Compound; Space group; Theory; Remark; net magnetization [μ_B/atom]; expt.
ZnBe(CN2)2; I-42d; r²SCANh; -; 0.00; -
CeTh7O16; Fm-3m; HSE; -; 0.00; -
Mg2RhSb; Fm-3m; r²SCAN; -; 0.00; -
MnCoGa2; Pnma; r²SCAN; -; 0.00; MnCoGa2 (Fm-3m): saturation moment per atom 0.335 μB (5 K, magnetometry)
BaNiO3; P63cm; DFT-LDA; -; 0.00; -
CsPrZnS3; Cmcm; r²SCAN+rVV10; 4f moments left out; 0.00; -
Rb6Cr7Te10; Amm2; r²SCAN; -; 0.00; -
Li2BiSbSe4; C2; r²SCAN+rVV10; -; 0.00; -
ZnSiSe3; I-42d; r²SCAN+rVV10; -; 0.00; -
Nb2O5; P21/c; r²SCAN; -; 0.00; -
Zn4SeS3; P-43m; HSE; -; 0.00; -
MgBe2Cl6; Pna21; HSE; -; 0.00; -
Ti6HgB8C; R3m; r²SCAN; -; 0.00; -
Nb2MoTcB6; Amm2; r²SCAN; -; 0.00; -
B2O3; Pbca; r²SCAN; -; 0.00; -
Rb4PbTiO6; Amm2; r²SCAN+U; -; 0.00; -
TiTaB2; Pmmm; r²SCAN; -; 0.00; -
Cs4Ba3Bi(CO3)4SeF3; Pm; rev-vdW-DF2; -; 0.00; -
YRu3B2; P6/mmm; r²SCAN+rVV10; -; 0.00; -
KNi2CoO6; Cmcm; r²SCAN+U; -; 0.00; -
ZnBe2O3; I-4m2; r²SCAN; -; 0.00; -
YBi2AlO6; R3; r²SCAN; -; 0.00; -
SrHfV2O8; C2/c; r²SCAN+U; -; 0.00; -
NaMg5CdInO8; P-1; r²SCAN; -; 0.00; -